{"formula": "Cs3Cu2I5", "sg": "Pnma", "xc": "SCAN", "volume [Å³/atom]": 43, "lab value": "volume 42.61 Å³/atom (diffraction)"}
{"formula": "NdVO4", "sg": "I4_1/amd", "xc": "vdW-DF2", "volume [Å³/atom]": 15, "lab value": "volume 14.39 Å³/atom (diffraction)"}
{"formula": "chalcopyrite ZnSnAs2", "sg": "I-42d", "case": "on the r2SCAN+rVV10 structure", "xc": "r2SCAN with spin-orbit coupling, by independent particles and with the shift to HSE06's gap, where absorption reaches 1 per μm", "calculated optical gap [eV]": 0.66, "lab value": "band gap 0.7 eV"}
{"formula": "CdSiP2 chalcopyrite", "xc": "PBE0", "Debye temperature [K]": 399, "lab value": "Debye temperature 282 K (chalcopyrite)"}